| Crystal | Symmetry | Case | Functional | Remark | Highest-frequency Γ mode without LO–TO splitting [cm⁻¹] | experimental value |
|---|---|---|---|---|---|---|
| CoFeB₂ | I-4m2 | - | PET-OMat-S (machine-learned potential) | without LO-TO splitting | 732 | - |
| AuIn | P4/mmm | +3% uniaxial strain along [001] | DFT (r2SCAN) | without LO-TO splitting | 84 | - |
| Ga₂TeSe | - | nanosheet, +1% in-plane biaxial strain | DFT (PBE) | without LO-TO splitting | 280 | - |
| SnHfSrBaO₆ | Pmmm | - | DFT (PBEsol) | without LO-TO splitting | 787 | - |
| Hg2SSe | R-3m | - | PET-OMAD-S (machine-learned potential) | without LO-TO splitting | 201 | - |
| Al₂NP | P3m1 | under 5 GPa pressure | DFT (PBE) | without LO-TO splitting | 736 | - |
| SiGe | Pmma | - | DFT (PBEsol) | without LO-TO splitting | 486 | Si0.5Ge0.5 (diamond-type random alloy, Fd-3m): highest zone-centre phonon 490 cm⁻¹ (film, 300 K, Raman scattering) |
| AlInO₃ | Cm | - | SevenNet-l3i5+D3(BJ) (machine-learned potential) | without LO-TO splitting | 759 | - |
| CoNi3Cu2Sn2 | Pm | - | MACE-MPA-0 (machine-learned potential) | without LO-TO splitting | 221 | - |
| PtHfSi | F-43m | - | PET-OMAD-S+D3(BJ) (machine-learned potential) | without LO-TO splitting | 280 | - |
| Al₃InAs₄ | P-4m2 | - | DFT (PBE) | without LO-TO splitting | 365 | - |
| indium monotelluride | - | nanosheet | DFT (PBE) | without LO-TO splitting | 194 | - |